Computed values

[evGW0@r2SCAN] orthorhombic perovskite TiCdO₃ (space group Pnma), under uniaxial strain of -1.6% in the [001] direction: computed smallest direct gap = 3.850 eV, median energy of the optical transitions = 7.145 eV [experiment: unstrained TiCdO3 (Pnma): band gap 2.8 eV (powder, diffuse reflectance)]
[r²SCAN] HfPbSiO₅ (space group C2/c), +0.75% (100) biaxial strain (remark: doubtful): mean electron mass = 1.40 electron masses
[r²SCAN] GePb₄C₄Sn (space group I-4): density = 8.772 g/cm³, mean distance to the nearest neighbour = 2.302 Å, lattice constant a = 8.602 Å, lattice constant c = 5.466 Å, mean distance from the Pb site to its 3 nearest neighbours = 2.332 Å
[HSE06] AlLaSiO (space group P6₃mc): computed band gap = 0.95 eV
[HSE06+D3] C₆H₁₈BGaO (space group P2₁/c): shortest distance from O to its first shell of neighbours = 1.450 Å, longest distance from O to its first shell of neighbours = 1.451 Å
[PET-OMat-S (machine-learned potential)] CeRbS₂ (space group R-3m), under +4.5% shear between [11-20] and [0001]: energy relative to the unstrained cell = 3.590 meV/atom, shear stress = 0.859 GPa
[PBEsol] InBPSb (space group P3m1), under uniaxial strain of -2.4% in the [1-100] direction: volume = 21.2 Å³ per atom
[HSE06] Ba2Cu2PSbF2 (space group P4mm): computed band gap = 0.00 eV
[rev-vdW-DF2] CoTeCl (space group P2₁/m): lowest optical phonon at the zone centre (negative if imaginary) = 101.8 cm⁻¹
[PBEsol] L12 Co₃Ti (space group Pm-3m), (110)-plane biaxial strain: +3%, cell clamped out of plane: mean Fermi velocity = 2.295 10⁵ m/s, spin polarisation near the Fermi level = -77.02 %, largest spin moment on one atom = 1.145 μB, energy relative to the unstrained cell = 25.37 meV/atom, mean in-plane stress, positive in tension = 12.92 GPa
[HSE06] Al₂O₃ (space group Pnma): computed smallest direct gap = 5.533 eV [experiment: Al2O3 (α, R-3c): band gap 8.8 eV (direct)]
[HSE06] InAlW₂S₈ (space group Cm): lattice constant a = 11.38 Å, lattice constant b = 6.873 Å, lattice constant c = 6.258 Å, density = 5.256 g/cm³, mean distance to the nearest neighbour = 2.338 Å
[PBEsol] Cu₃Ba₂O₅ (space group Immm): volume = 13.5 Å³ per atom
[PBEsol] ZrGdSb (space group I4/mmm): volume = 24.9 Å³ per atom
[r²SCAN] AgBiSe₂ (space group P-42₁m): volume = 27.0 Å³ per atom [experiment: AgBiSe2 (R-3m): volume 24.77 Å³/atom (diffraction)]
[PBEsol] Pt₄Sr₃BaTe₄ (space group C2/m), under uniaxial strain of +0.5% in the [010] direction: computed band gap = 0.00 eV
[HSE06] Ce₂O₂Cl₅ (space group Cmmm), -0.75% (010) biaxial strain: computed band gap = 0.00 eV
[RPA@r2SCAN] GaMo₃C₂ (space group P6₃/mmc): energy of formation = -0.05 eV per atom
[PET-OMAD-S (machine-learned potential)] SnY₂Te₄ (space group P-1), P-1 configuration: bulk modulus = 33 GPa
[GW (G0W0 from r2SCAN)] SrSbS₄ (space group P-1): computed smallest direct gap = 1.901 eV
[HSE06] Co2OS (space group Pmmn), on the lattice of Mg2OS: largest spin moment on one atom = 2.574 μB
[AM05] Na2ZnSiSe4 (space group I-4), at 6 GPa: hole mass (harmonic mean over directions) = 0.451 m_e
[r²SCAN] Ga5Sn2 (space group C2/m): density of states within about 0.2 eV of the Fermi level = 0.379 states/eV per atom
[HSE06] CaN₆ (space group Fddd): computed smallest direct gap = 4.772 eV
[PET-OMat-S (machine-learned potential)] AlOs₄ (space group I4/m): lowest optical phonon at the zone centre (negative if imaginary) = 98.76 cm⁻¹
[SevenNet-l3i5 (machine-learned potential)] CaH₂ (space group P4₂/mnm): energy relative to the P63/mmc structure = 36.29 meV/atom
[PBEsol] InCuBr₄ (space group I-4) (remark: doubtful): static permittivity = 6.6
[HSE06] Sr6AsP2At3 (space group C2/m), -1% uniaxial strain along [100]: computed smallest direct gap = 2.217 eV
[TPSS] ScPt5In2 (space group I4/mmm): density of states within about 0.2 eV of the Fermi level = 0.280 states/eV per atom
[PET-OMAD-S (machine-learned potential)] Hg₂Sn₄S₃Te₃ (space group Pm): volume = 28.6 Å³ per atom
[r²SCAN] In₃NiSc₄ (space group P4/mmm), AFM, alternating (100) planes: density of states within about 0.4 eV of the Fermi level = 0.706 states/eV per atom, largest spin moment on one atom = 0.000 μB, energy relative to the ferromagnetic start = 80.14 meV per Ni atom
[HSE06] ScMgNO (space group Pbcm), at a pressure of 1.5 GPa: mean electron mass = 0.63 electron masses